DFT results

Calculations on Al_i^× in Mg3Al2N4 in C2/c, No. 15 (36-atom supercell, referenced to the pure elements) with PET-MAD-S 1.6 (machine-learned potential) yield a defect formation energy of 5.6 eV. With DFT (PBEsol), we obtain for MoPt2 (001) in Immm, No. 71 (8.3 Å thin film) an average nearest-neighbor distance of 2.686 Å, an extent of the slab's atomic coordinates along the surface normal of 6.702 Å and a shortest interatomic distance d_min of 2.666 Å. With DFT (LDA), we obtain for V substituting for Zr in TiZrS3Se in P3m1 (1 in 4) (remark: doubtful: the moment doesn't fit the electron count, so bands are partly filled on this k-mesh) a M_tot per cell of 0.784 Bohr magnetons and a highest spin magnetic moment among all atomic sites of 0.725 Bohr magnetons. With DFT (LDA), we obtain for zinc-blende ZnS (110) in F-43m, No. 216 (11.4 Å thin film) a CBM depth below vacuum of 4.1 eV. Experimentally, it has an electron affinity of 3.8 eV ((110) face, photoemission ionisation energy minus band gap). Calculations on a (100)-oriented slab of PtGe2 (ca. 12 Å thick, outermost germanium exchanged for lead) with DFT (PBE) yield an electron work function of 4.1 eV. Calculations on V_Sn^× (site 1 of 2) in SnSiGe2 in R3m, No. 160 (32-atom supercell) with DFT (PBEsol) yield a density of states N(E) averaged over approximately E_F ± 0.4 eV of 0.231 states/eV per atom. Calculations on CuPt-type InAlP2 (11-20) (6.1 Å thin film) with HSE06@PBE yield a computed minimum vertical band gap of 1.306 eV. When Al0.5In0.5P (alloy, F-43m) is measured, the smallest direct gap is 2.61 eV (film, 6e+17 carriers per cm³, p-type cladding layer in laser structure, photoreflectance). With rev-vdW-DF2, we obtain for a freestanding sheet of GeS in R3m, No. 160 (3-layer-thick film) an energy of cleavage of 0.8 J/m².